Simulation summary

In the lab, undoped GaP (F-43m) shows a band gap of 2.26 eV (300 K). HISS predicts that a substitutional sodium impurity at the gallium site in cubic gallium(III) phosphide (with 12.5% sodium) has a calculated largest spacing between adjacent energy levels near the Fermi level of 2.064 eV and a calculated energy of the lowest unoccupied state relative to the highest occupied state of 2.064 eV.
HSE predicts that Nb substituting for In (site 1 of 2) in monoclinic InVO4 [C2/m] (12.5% Nb) has a calculated largest spacing between adjacent energy levels near the Fermi level of 2.537 eV, a calculated energy of the lowest unoccupied state relative to the highest occupied state of 2.537 eV, a total spin moment per cell of 2 μB and a largest on-site spin moment of 0.732 μB.
GGA-PBEsol gives a neutral tellurium-site vacancy in Rb2TeSe2 [Cc] (cell size N_atoms = 30) a calculated largest spacing between adjacent energy levels near the Fermi level of 0.751 eV and a calculated energy of the lowest unoccupied state relative to the highest occupied state of 0.036 eV.
HSE gives Bi substituting for Mg (site 2 of 3) in Mg3Cd3SSe5 [Cm] (1 in 9) a calculated largest spacing between adjacent energy levels near the Fermi level of 1.357 eV, a calculated energy of the lowest unoccupied state relative to the highest occupied state of 0.726 eV, a total spin moment per cell of 1 μB and a largest on-site spin moment of 0.381 μB.
RS-DDH predicts that a substitutional indium impurity at the boron site in NaBTiO4 [I-4] (on 1 of 5 sublattice sites) has a calculated largest spacing between adjacent energy levels near the Fermi level of 6.881 eV and a calculated energy of the lowest unoccupied state relative to the highest occupied state of 6.881 eV.
In the lab, undoped SnO2 (tetragonal, P42/mnm) shows a band gap of 3.6 eV. r²SCAN gives a substitutional nickel impurity at the tin site in tetragonal rutile stannic oxide (on 1 of 8 sublattice sites) a calculated largest spacing between adjacent energy levels near the Fermi level of 0.833 eV and a calculated energy of the lowest unoccupied state relative to the highest occupied state of 0.392 eV.
DD-RSH-CAM predicts that cesium tetrachloroplatinate(II) [P4/mmm] has a calculated largest spacing between adjacent energy levels near the Fermi level of 6.587 eV and a calculated energy of the lowest unoccupied state relative to the highest occupied state of 6.587 eV.
DD-PBE0 predicts that a substitutional gallium impurity at the tin site in La2SnO5 [Pbam] (on 1 of 4 sublattice sites) has a calculated largest spacing between adjacent energy levels near the Fermi level of 2.949 eV, a calculated energy of the lowest unoccupied state relative to the highest occupied state of 0.000 eV, a total spin moment per cell of 1 μB and a largest on-site spin moment of 0.224 μB.
MS0 predicts that a substitutional silver impurity at the palladium site in Na2PdH4 [I4/mmm] (on 1 of 4 sublattice sites) has a calculated largest spacing between adjacent energy levels near the Fermi level of 1.787 eV and a calculated energy of the lowest unoccupied state relative to the highest occupied state of 0.000 eV.
WC predicts that a substitutional selenium impurity at the phosphorus site in Ba4P2S [I4_1/amd] (on 1 of 8 sublattice sites) has a calculated largest spacing between adjacent energy levels near the Fermi level of 0.994 eV and a calculated energy of the lowest unoccupied state relative to the highest occupied state of 0.000 eV.
When UO3 (P-3m1) is measured, the band gap is 2.26 eV (film, UV-vis spectroscopy). GGA-PBEsol gives a neutral uranium-site vacancy in alpha-uranyl oxide [P-3m1] (cell size N_atoms = 36) a calculated largest spacing between adjacent energy levels near the Fermi level of 0.864 eV and a calculated energy of the lowest unoccupied state relative to the highest occupied state of 0.520 eV.
PBEsol+SOC gives a substitutional gallium impurity at the cobalt site in CoPtF6 [R-3] (on 1 of 4 sublattice sites) a calculated largest spacing between adjacent energy levels near the Fermi level of 0.334 eV and a calculated energy of the lowest unoccupied state relative to the highest occupied state of 0.000 eV.
In experiments on undoped InN (wurtzite, P63mc), the band gap is 0.7 eV (298 K, approximate). HSE gives a substitutional chlorine impurity at the nitrogen site in hexagonal indium(III) nitride (on 1 of 18 sublattice sites) a calculated largest spacing between adjacent energy levels near the Fermi level of 0.330 eV and a calculated energy of the lowest unoccupied state relative to the highest occupied state of 0.000 eV.
r2SCAN0 gives a substitutional cadmium impurity at the indium site (site 1 of 2) in ordered In0.5Ga0.5Se0.25Te0.75 [P3m1] (on 1 of 8 sublattice sites) a calculated largest spacing between adjacent energy levels near the Fermi level of 0.880 eV and a calculated energy of the lowest unoccupied state relative to the highest occupied state of 0.000 eV.
HSE predicts that a substitutional phosphorus impurity at the antimony site (next to 3 Cd and 1 Sb) in Cd3Tl2Sb3 [P-1] (on 1 of 12 sublattice sites) has a calculated largest spacing between adjacent energy levels near the Fermi level of 0.399 eV and a calculated energy of the lowest unoccupied state relative to the highest occupied state of 0.399 eV.
HSE gives a neutral lithium-site vacancy in KLi2F3 [I4/mmm] (cell size N_atoms = 54) a calculated largest spacing between adjacent energy levels near the Fermi level of 8.869 eV, a calculated energy of the lowest unoccupied state relative to the highest occupied state of 0.305 eV, a total spin moment per cell of 1 μB and a largest on-site spin moment of 0.165 μB.
HSE gives ordered ZnS0.6Se0.4 [R3m] a calculated largest spacing between adjacent energy levels near the Fermi level of 2.619 eV and a calculated energy of the lowest unoccupied state relative to the highest occupied state of 2.619 eV.
rev-vdW-DF2 gives a substitutional arsenic impurity at the tellurium site (site 4 of 4) in ordered W0.25Mo0.75STe [Cm] (on 1 of 16 sublattice sites) a calculated largest spacing between adjacent energy levels near the Fermi level of 0.256 eV and a calculated energy of the lowest unoccupied state relative to the highest occupied state of 0.000 eV.
optB86b-vdW+U predicts that In2MnTeO8 [Cmmm] has a calculated largest spacing between adjacent energy levels near the Fermi level of 0.367 eV and a calculated energy of the lowest unoccupied state relative to the highest occupied state of 0.367 eV.
HSE predicts that a substitutional tin impurity at the antimony site (next to 3 Ga and 1 In) in ordered In0.125Ga0.875P0.75Sb0.25 [Pm] (on 1 of 4 sublattice sites) has a calculated largest spacing between adjacent energy levels near the Fermi level of 0.442 eV and a calculated energy of the lowest unoccupied state relative to the highest occupied state of 0.000 eV.
DD-r2SCANH gives a substitutional zinc impurity at the magnesium site in Mg3Al2Se6 [R3] (on 1 of 9 sublattice sites) a calculated largest spacing between adjacent energy levels near the Fermi level of 3.800 eV and a calculated energy of the lowest unoccupied state relative to the highest occupied state of 3.800 eV.
TPSSh gives a neutral selenium-site vacancy (site 2 of 4) in KLaSiSe4 [P2_1] (cell size N_atoms = 28) a calculated largest spacing between adjacent energy levels near the Fermi level of 2.461 eV and a calculated energy of the lowest unoccupied state relative to the highest occupied state of 2.461 eV.
GGA-PBEsol gives a substitutional manganese impurity at the magnesium site in magnesium carbodiimide [R-3m] (on 1 of 8 sublattice sites) a calculated largest spacing between adjacent energy levels near the Fermi level of 1.660 eV and a calculated energy of the lowest unoccupied state relative to the highest occupied state of 1.660 eV.
Experiment gives Ba2BiTaO6 (R-3) a band gap of 3.2 eV (film, 40 nm, optical absorption). HLE16 predicts that a substitutional strontium impurity at the barium site in monoclinic Ba2BiTaO6 (on 1 of 8 sublattice sites) has a calculated largest spacing between adjacent energy levels near the Fermi level of 3.148 eV and a calculated energy of the lowest unoccupied state relative to the highest occupied state of 3.148 eV.
HSE predicts that CaHCl2 [P-1] has a calculated largest spacing between adjacent energy levels near the Fermi level of 7.393 eV and a calculated energy of the lowest unoccupied state relative to the highest occupied state of 7.393 eV.
Experiment gives undoped BiIO4 (Pca21) a band gap of 3.0 eV (powder, UV-vis diffuse reflectance). rVV10 predicts that H substituting for O (site 2 of 4) in BiIO4 [Pca21] (1 in 16) has a calculated largest spacing between adjacent energy levels near the Fermi level of 0.709 eV and a calculated energy of the lowest unoccupied state relative to the highest occupied state of 0.000 eV.
HSE gives a neutral argon interstitial defect in ordered LiBa0.5Ca0.5P [P-3m1] (cell size N_atoms = 54) a calculated largest spacing between adjacent energy levels near the Fermi level of 1.362 eV and a calculated energy of the lowest unoccupied state relative to the highest occupied state of 1.362 eV.
OFR2 gives SnSb2Te4 [R-3m] a calculated largest spacing between adjacent energy levels near the Fermi level of 0.347 eV and a calculated energy of the lowest unoccupied state relative to the highest occupied state of 0.347 eV.
RS-DDH gives a substitutional tin impurity at the lead site (site 2 of 2) in lead titanium oxide [C2/c] (on 1 of 8 sublattice sites) a calculated largest spacing between adjacent energy levels near the Fermi level of 4.057 eV and a calculated energy of the lowest unoccupied state relative to the highest occupied state of 4.057 eV.
DD-RSH-CAM gives a substitutional sodium impurity at the copper site (site 2 of 2) in kesterite-type copper zinc tin sulfide (on 1 of 8 sublattice sites) a calculated largest spacing between adjacent energy levels near the Fermi level of 1.754 eV and a calculated energy of the lowest unoccupied state relative to the highest occupied state of 1.754 eV.
vdW-DF-C09 predicts that YCuS2 [P212121] has a calculated largest spacing between adjacent energy levels near the Fermi level of 1.087 eV and a calculated energy of the lowest unoccupied state relative to the highest occupied state of 1.087 eV.
SCAN+rVV10 gives Mg5MnS6 [C2/m] a calculated largest spacing between adjacent energy levels near the Fermi level of 2.211 eV and a calculated energy of the lowest unoccupied state relative to the highest occupied state of 2.211 eV.